| formula | symmetry | case | functional | result | measured |
|---|---|---|---|---|---|
| HfSiO4 | Cmmm, #65 | -1.2% biaxial strain in the (001) plane | GGA-PBE | volume 10.3 Å³ per atom | unstrained HfSiO4 (I41/amd): volume = 10.73 Å³/atom (diffraction) |
| IrCuF8 | Imm2 | -2.25% uniaxial strain along [100], other dimensions held | GGA-PBEsol | avg. NN distance r_NN 1.838 Å; shortest Ir–X distance (X in the first shell) 1.860 Å; longest Ir bond length in the first coordination shell 1.920 Å | - |
| YScAlN3 | Imm2, #44 | - | r²SCAN | lattice constant a 3.152 Å; cell length b 4.659 Å; cell parameter along the c axis 9.499 Å; theoretical density 4.830 g/cc; avg. NN distance r_NN 2.157 Å; shortest Sc–X distance (X in the first shell) 2.151 Å | - |
| δ-GaSe | P6_3mc, #186 | - | PET-MAD-S 1.6+D3(BJ) (machine-learned potential) | enthalpy of formation -0.69 eV per atom | GaSe (P-6m2): formation enthalpy = -159 kJ/mol (298 K) |
| Ni4In7Sb | R3m, #160 | - | CHGNet 0.3.0 (machine-learned potential) | volume 20.0 Å³ per atom | - |
| TiMn2P12 | C2/c, #15 | - | GGA-PBE | enthalpy of formation -0.42 eV per atom | - |
| NbTe | P6_3/mmc, #194 | - | rVV10 | density of states N(E) averaged over approximately E_F ± 0.4 eV 0.717 states/eV per atom | - |
| CuZn5O6 | P3m1, #156 | - | vdW-DF-C09 | highest spin magnetic moment among all atomic sites 0.000 μB | - |